Simulation summary

Mo2Se3Te [P3m1]
functional: HSE06
calculated bandgap energy: 1.04 eV
expt.: Mo2Se3Te (alloy, P63/mmc): optical gap = 1.42 eV (1 layer, photoluminescence peak)

CuTlSe2 [I-42d], -0.75% biaxial strain in the (110) plane
functional: PBE+D3(BJ)
strain energy E_s: 0.757 meV per atom
average in-plane normal stress (+ tensile, − compressive): -0.646 GPa

SrPbTi₂O₆ [I4mm]
functional: PBE
volume per atom: 12.9 A^3/atom

SnSiGe2 [Pmm2]
functional: PBEsol
bulk modulus B: 63 GPa